{"compound": "orthorhombic NbPt3", "space_group": "Pmmn", "method": "DFT-r2SCAN", "bulk modulus [GPa]": 271}
{"compound": "hexagonal La3CuGeSe7", "space_group": "P6_3", "method": "r²SCAN+rVV10 shifted to the HSE06 gap", "computed energy difference ΔE (absorption onset minus band gap) [eV]": 0.36, "optical absorption edge at 10 μm⁻¹ (direct transitions only) [eV]": 2.94, "direct contribution to the absorption coefficient at 589 nm [per μm]": 0.00, "ideal solar cell efficiency for a 0.5 μm thick absorber with direct absorption only [%]": 11.0}
{"compound": "ScSbTe", "space_group": "I4/mmm", "method": "r²SCAN+rVV10", "ħω_p (intraband, unscreened) [eV]": 3.56, "smallest eigenvalue of the unscreened plasma frequency tensor [eV]": 0.64, "lowest bulk plasmon energy [eV]": 16.41, "total solar absorptance of an opaque surface [%]": 45, "visible light transmittance of a 10 nm film [%]": 28, "width of the energy range where the principal components of Re ε differ in sign [eV]": 0.61}
{"compound": "tetragonal Ti2MoRu", "space_group": "P4/mmm", "method": "DFT-r2SCAN", "ħω_p (intraband, unscreened) [eV]": 6.60, "smallest eigenvalue of the unscreened plasma frequency tensor [eV]": 6.12, "lowest bulk plasmon energy [eV]": 10.92, "total solar absorptance of an opaque surface [%]": 37, "visible light transmittance of a 10 nm film [%]": 16, "width of the energy range where the principal components of Re ε differ in sign [eV]": 0.00}
{"compound": "rhombohedral Ta12Cr", "space_group": "R-3m", "method": "DFT-r2SCAN", "L* (CIELAB colour)": 82, "color coordinate a*": 1, "CIELAB yellow-blue coordinate b*": 5, "chroma in the CIE L*a*b* colour space": 5}
{"compound": "rutile FeF2", "space_group": "P4_2/mnm", "method": "r²SCAN+U", "T_N [K]": 58, "mean-field critical temperature [K]": 76, "Curie–Weiss θ [K]": -73, "width of the magnon spectrum [meV]": 11, "fastest spin-wave speed [km s⁻¹]": 3.3, "spin-wave velocity along the slowest direction [km s⁻¹]": 2.5, "lab value": "Néel temperature 78.5 K (rutile), Curie-Weiss temperature -117 K (rutile, Curie-Weiss fit above about 100 K), highest magnon energy 9.79 meV (by inelastic neutron scattering)"}
{"compound": "orthorhombic YNiGe", "space_group": "Pnma", "method": "DFT-r2SCAN", "L* (CIELAB colour)": 72, "color coordinate a*": 2, "CIELAB yellow-blue coordinate b*": 3, "chroma in the CIE L*a*b* colour space": 4}
{"compound": "orthorhombic NaCrU2O8", "space_group": "Cmmm", "method": "r²SCAN+U", "electron effective mass along [010] [mₑ]": 5.7, "c-axis electron effective mass [mₑ]": 5.7, "effective electron mass in the a direction [mₑ]": 45}
{"compound": "CeIn2", "space_group": "Imma", "method": "DFT-r2SCAN", "Ce 5d partial density of states at the Fermi level per eV per Ce atom": 0.68, "Ce 4f partial density of states at the Fermi level per eV per Ce atom": 0.27, "In 5s partial density of states at the Fermi level per eV per In atom": 0.033, "In 5p partial density of states at the Fermi level per eV per In atom": 0.19}
{"compound": "tetragonal SrNiPdGa2", "space_group": "I-4m2", "method": "DFT-r2SCAN", "ρ × λ (worst axis) [×10⁻¹⁶ Ω m²]": 14.8}
{"compound": "orthorhombic ordered InSe0.25S0.75", "space_group": "Pmn2_1", "method": "r²SCAN+rVV10", "⟨V_Bader⟩(In) [Å^3]": 27.3, "⟨V_Bader⟩(Se) [Å^3]": 33.5, "⟨V_Bader⟩(S) [Å^3]": 32.2}
{"compound": "monoclinic TlUCl6", "space_group": "C2/m", "method": "r²SCAN+rVV10", "distance to the convex hull [meV/atom]": 0.0, "energy of cohesion [eV atom⁻¹]": 3.87, "density ρ [g/cc]": 4.58, "SOC-corrected formation energy [eV atom⁻¹]": -1.828}
{"compound": "orthorhombic Ba3Sn9Bi2", "space_group": "Immm", "method": "DFT-r2SCAN", "Re(ε) at 633 nm": -5.7, "ε″(633 nm)": 29}
{"compound": "tetragonal CoNi3", "space_group": "I4/mmm", "method": "DFT-r2SCAN", "Co local moment [μ_B]": 1.99, "lab value": "CoNi3 (Fm-3m): ordered moment 1.9 μB (for Co, neutron diffraction)"}
{"compound": "monoclinic ordered Cs0.5Rb0.5RuO4", "space_group": "C2/m", "method": "DFT-r2SCAN", "density of states effective mass for electrons [mₑ]": 13, "N_c at 300 K [per cm³]": 1.1e+21, "energy offset of the next same-spin conduction band [eV]": 0.04, "m_h [mₑ]": 18, "m*_DOS,h [mₑ]": 15, "N_V (300 K) [per cm³]": 1.4e+21}
{"compound": "Sr2Pt3AuAs4", "space_group": "P-4m2", "method": "DFT-r2SCAN", "average Bader charge of Sr [e]": 1.45, "average Bader charge of Pt [e]": -0.72, "average Bader charge of Au [e]": -0.39, "average Bader charge of As [e]": -0.09}
{"compound": "tetragonal Ti10AuSb5", "space_group": "I422", "method": "DFT-r2SCAN", "5p orbital population per Sb atom (occupied states)": 3.8, "normalized first moment of the occupied Sb 5p projected density of states about E_F [eV]": -3.93}
{"compound": "tetragonal SmRh2B2C", "space_group": "I4/mmm", "method": "DFT-r2SCAN", "absorption cross section per particle volume (C_abs/V) for a small sphere immersed in water, 400 to 700 nm [μm²/μm³]": 15, "absorption cross section per particle volume (C_abs/V) for a small sphere immersed in water, 700 to 1350 nm [μm²/μm³]": 6.8}
{"compound": "orthorhombic LaClF2", "space_group": "Cmcm", "method": "DFT-r2SCAN", "average electron effective mass [mₑ]": 31.00}
{"compound": "Ba2(H2PO3)2(C2O4)", "space_group": "C2/c", "method": "r²SCAN+rVV10", "bulk modulus [GPa]": 53}
{"compound": "monoclinic Cs2ReO2S2", "space_group": "C2/c", "method": "r²SCAN+rVV10", "main component V_zz of the EFG tensor at S [×10²¹ V/m²]": 8.46, "EFG asymmetry parameter η at the S site": 0.61, "S quadrupolar coupling constant C_Q (absolute value) [MHz]": 14.2, "position of the highest-frequency peak in the sulfur NQR spectrum [MHz]": 7.53}
{"compound": "orthorhombic Sc6Ru2Al", "space_group": "Immm", "method": "DFT-r2SCAN", "formation energy from the elements [eV atom⁻¹]": -0.42}
{"compound": "monoclinic Na2GdIO6", "space_group": "P2_1/c", "method": "DFT-r2SCAN", "average electron effective mass [mₑ]": 0.77}
{"compound": "tetragonal BaS3", "space_group": "P-42_1m", "method": "r²SCAN + spin-orbit coupling", "spin splitting of the valence band [meV]": 0.00, "spin-orbit-induced spin splitting in the conduction band [meV]": 0.00}